wurtzite InAs / LDA / shear modulus (VRH average) 27.00 GPa / aggregate Young's modulus Y (VRH) 70.34 GPa / elastic tensor component C11 98.36 GPa / elastic tensor component C12 45.14 GPa / elastic tensor component C13 33.04 GPa / elastic tensor component C33 115.6 GPa [experiment: InAs (F-43m): shear modulus = 29.5 GPa (isotropic average of measured elastic constants), Young's modulus = 76 GPa (polycrystal)]
zinc-blende ZnSe / MACE-MPA-0 (machine-learned potential) / shear modulus (VRH average) 26.41 GPa / aggregate Young's modulus Y (VRH) 68.73 GPa / elastic tensor component C11 78.50 GPa / elastic tensor component C12 47.24 GPa / elastic tensor component C44 37.53 GPa [experiment: shear modulus = 29.1 GPa, Young's modulus = 70.3 GPa, C11 = 80 GPa (300 K), C12 = 48.8 GPa (cubic, 293 K), C44 = 44.05 GPa (single crystal)]
hexagonal HgNb2 (P63/mmc) / MACE-MPA-0 (machine-learned potential) / shear modulus (VRH average) 40.86 GPa / aggregate Young's modulus Y (VRH) 113.0 GPa / elastic tensor component C11 218.5 GPa / elastic tensor component C12 163.7 GPa / elastic tensor component C13 91.26 GPa / elastic tensor component C33 325.7 GPa
rhombohedral TaVB2 (R-3m) / PET-OMat-S (machine-learned potential) / shear modulus (VRH average) 145.1 GPa / aggregate Young's modulus Y (VRH) 361.6 GPa / elastic tensor component C11 424.3 GPa / elastic tensor component C12 129.8 GPa / elastic tensor component C13 165.4 GPa / elastic tensor component C33 370.5 GPa
trigonal GaAlPSb (P3m1), lattice parameters set to GaAlAsSb values / PBE / shear modulus (VRH average) 30.81 GPa / aggregate Young's modulus Y (VRH) 74.23 GPa / elastic tensor component C11 82.02 GPa / elastic tensor component C12 24.40 GPa / elastic tensor component C13 14.15 GPa / elastic tensor component C33 108.6 GPa
orthorhombic InAl2N3 (Cmc21) / PET-OMat-S (machine-learned potential) / shear modulus (VRH average) 100.4 GPa / aggregate Young's modulus Y (VRH) 250.4 GPa / Poisson's ratio (Voigt–Reuss–Hill average) 0.248 / hardness (Vickers, empirical estimate) 15.15 GPa / polycrystalline P-wave velocity 7.893 km/s / aggregate shear-wave velocity V_S 4.572 km/s
rhombohedral Ca6ZnCoTi2O12 (R32) / rigid-ion Morse (force field) / shear modulus (VRH average) 57.44 GPa / aggregate Young's modulus Y (VRH) 147.7 GPa / elastic tensor component C11 183.6 GPa / elastic tensor component C12 93.37 GPa / elastic tensor component C13 50.72 GPa / elastic tensor component C33 279.7 GPa
tetragonal ZrSiSe (P4/nmm) / MACE-MPA-0+D3(BJ) (machine-learned potential) / shear modulus (VRH average) 99.65 GPa / aggregate Young's modulus Y (VRH) 238.0 GPa / elastic tensor component C11 280.3 GPa / elastic tensor component C12 94.68 GPa / elastic tensor component C13 65.99 GPa / elastic tensor component C33 185.6 GPa
orthorhombic GaInPSb (Pmm2) / MACE-MPA-0 (machine-learned potential) / shear modulus (VRH average) 23.79 GPa / aggregate Young's modulus Y (VRH) 62.05 GPa / Poisson's ratio (Voigt–Reuss–Hill average) 0.304 / hardness (Vickers, empirical estimate) 3.593 GPa / polycrystalline P-wave velocity 4.111 km/s / aggregate shear-wave velocity V_S 2.181 km/s
Cd2PCl (R3m), on the lattice of Cd2AsCl / PBE+D3(BJ) / shear modulus (VRH average) 9.45 GPa / aggregate Young's modulus Y (VRH) 25.08 GPa / elastic tensor component C11 51.86 GPa / elastic tensor component C12 29.27 GPa / elastic tensor component C13 10.31 GPa / elastic tensor component C33 30.31 GPa
HfSnSi2O8 (I-4m2) / SevenNet-0 (machine-learned potential) / shear modulus (VRH average) 91.30 GPa / aggregate Young's modulus Y (VRH) 238.1 GPa / elastic tensor component C11 359.3 GPa / elastic tensor component C12 64.87 GPa / elastic tensor component C13 142.2 GPa / elastic tensor component C33 438.0 GPa
wurtzite InP (P63mc) / r2SCAN / shear modulus (VRH average) 33.84 GPa / aggregate Young's modulus Y (VRH) 87.09 GPa / elastic tensor component C11 116.9 GPa / elastic tensor component C12 49.36 GPa / elastic tensor component C13 36.28 GPa [experiment: InP (F-43m): shear modulus = 34.3 GPa (isotropic average of measured elastic constants), Young's modulus = 95 GPa (polycrystal)]
hexagonal HgZnTe2 (P63mc) / PET-MAD-S 1.6 (machine-learned potential) / shear modulus (VRH average) 18.07 GPa / aggregate Young's modulus Y (VRH) 47.49 GPa / elastic tensor component C11 64.89 GPa / elastic tensor component C12 32.10 GPa / elastic tensor component C13 26.99 GPa / elastic tensor component C33 82.75 GPa
CoRhNiAl3 (P4mm) / PET-OMat-S (machine-learned potential) / shear modulus (VRH average) 81.74 GPa / aggregate Young's modulus Y (VRH) 211.5 GPa / elastic tensor component C11 235.4 GPa / elastic tensor component C12 135.2 GPa / elastic tensor component C13 141.4 GPa / elastic tensor component C33 232.5 GPa
cubic Fe3Ni (Pm-3m), lattice parameters set to Fe3Pt values / EAM (force field) / shear modulus (VRH average) 36.15 GPa / aggregate Young's modulus Y (VRH) 97.83 GPa / elastic tensor component C11 124.8 GPa / elastic tensor component C12 104.2 GPa / elastic tensor component C44 77.89 GPa / Poisson's ratio (Voigt–Reuss–Hill average) 0.353
monoclinic Ti2PtNiSi4 (Pm) / PET-OMat-S (machine-learned potential) / shear modulus (VRH average) 64.50 GPa / aggregate Young's modulus Y (VRH) 167.0 GPa
TiSi3Ge4 (P-43m) / GFN1-xTB (tight binding) / shear modulus (VRH average) 21.12 GPa / aggregate Young's modulus Y (VRH) 57.32 GPa / elastic tensor component C11 89.05 GPa / elastic tensor component C12 55.72 GPa / elastic tensor component C44 24.75 GPa
rhombohedral Ge2SSe (R-3m) / PET-OMat-S (machine-learned potential) / shear modulus (VRH average) 33.91 GPa / aggregate Young's modulus Y (VRH) 85.03 GPa / elastic tensor component C11 102.0 GPa / elastic tensor component C12 28.87 GPa / elastic tensor component C13 43.26 GPa / elastic tensor component C33 82.94 GPa
rhombohedral Ru4Ge3C (R3) / PET-MAD-S 1.6+D3(BJ) (machine-learned potential) / shear modulus (VRH average) 81.49 GPa / aggregate Young's modulus Y (VRH) 213.9 GPa / elastic tensor component C11 328.0 GPa / elastic tensor component C12 141.6 GPa / elastic tensor component C13 95.56 GPa / elastic tensor component C33 386.1 GPa
tetragonal Cu2HgI4 / PBEsol / shear modulus (VRH average) 9.64 GPa / aggregate Young's modulus Y (VRH) 25.11 GPa / elastic tensor component C11 32.01 GPa / elastic tensor component C12 21.42 GPa / elastic tensor component C13 15.56 GPa
Sn5Si3 (P3m1) / SevenNet-l3i5 (machine-learned potential) / shear modulus (VRH average) 15.98 GPa / aggregate Young's modulus Y (VRH) 43.46 GPa / elastic tensor component C11 71.34 GPa / elastic tensor component C12 39.15 GPa / elastic tensor component C13 39.36 GPa / elastic tensor component C33 88.90 GPa
MgGeN2 (R3m) / MACE-MPA-0 (machine-learned potential) / shear modulus (VRH average) 64.12 GPa / aggregate Young's modulus Y (VRH) 163.9 GPa / elastic tensor component C11 238.6 GPa / elastic tensor component C12 75.81 GPa / elastic tensor component C13 50.36 GPa / elastic tensor component C33 277.6 GPa
B6N5Sb (P-62m) / GFN1-xTB (tight binding) / shear modulus (VRH average) 67.17 GPa / aggregate Young's modulus Y (VRH) 171.6 GPa / elastic tensor component C11 697.6 GPa / elastic tensor component C12 265.4 GPa / elastic tensor component C13 6.18 GPa
hexagonal Ca2ZnO3 (P-6m2) / SevenNet-0 (machine-learned potential) / shear modulus (VRH average) 31.57 GPa / aggregate Young's modulus Y (VRH) 84.83 GPa / elastic tensor component C11 117.6 GPa / elastic tensor component C12 89.34 GPa / elastic tensor component C13 56.45 GPa / elastic tensor component C33 176.0 GPa
monoclinic Ge3N2P2 (P21/m) / PET-OMat-S (machine-learned potential) / shear modulus (VRH average) 44.10 GPa / aggregate Young's modulus Y (VRH) 110.8 GPa
trigonal V2STe2 (P3m1) / MACE-MPA-0 (machine-learned potential) / shear modulus (VRH average) 15.21 GPa / aggregate Young's modulus Y (VRH) 41.57 GPa / Poisson's ratio (Voigt–Reuss–Hill average) 0.366 / polycrystalline P-wave velocity 3.667 km/s / aggregate shear-wave velocity V_S 1.683 km/s / θ_D from elastic constants 195.6 K
Sr3TiRu2O9 (Cmmm) / SevenNet-0 (machine-learned potential) / shear modulus (VRH average) 63.33 GPa / aggregate Young's modulus Y (VRH) 167.7 GPa / Poisson's ratio (Voigt–Reuss–Hill average) 0.324 / polycrystalline P-wave velocity 6.459 km/s / aggregate shear-wave velocity V_S 3.296 km/s / θ_D from elastic constants 474.1 K
rhombohedral ZnGeN2 (R3m) / LDA / shear modulus (VRH average) 82.83 GPa / aggregate Young's modulus Y (VRH) 215.1 GPa / elastic tensor component C11 307.9 GPa / elastic tensor component C12 131.7 GPa / elastic tensor component C13 94.18 GPa / elastic tensor component C33 343.9 GPa
Zr2VN3 (Immm) / SevenNet-l3i5 (machine-learned potential) / shear modulus (VRH average) 105.8 GPa / aggregate Young's modulus Y (VRH) 279.0 GPa / Poisson's ratio (Voigt–Reuss–Hill average) 0.319 / polycrystalline P-wave velocity 7.652 km/s / aggregate shear-wave velocity V_S 3.949 km/s / θ_D from elastic constants 587.8 K
hexagonal CdMg7 (P-6m2) / PET-OMat-S (machine-learned potential) / shear modulus (VRH average) 19.80 GPa / aggregate Young's modulus Y (VRH) 49.90 GPa / elastic tensor component C11 62.89 GPa / elastic tensor component C12 22.33 GPa / elastic tensor component C13 20.68 GPa / elastic tensor component C33 59.41 GPa
orthorhombic CdZnS2 (Pmc21) / PET-MAD-S 1.6 (machine-learned potential) / shear modulus (VRH average) 22.30 GPa / aggregate Young's modulus Y (VRH) 60.23 GPa / Poisson's ratio (Voigt–Reuss–Hill average) 0.351 / polycrystalline P-wave velocity 4.639 km/s / aggregate shear-wave velocity V_S 2.225 km/s / θ_D from elastic constants 264.6 K
monoclinic VMnAg5 (Cm) / PET-OMat-S (machine-learned potential) (remark: not the ground state) / shear modulus (VRH average) 32.50 GPa / aggregate Young's modulus Y (VRH) 86.53 GPa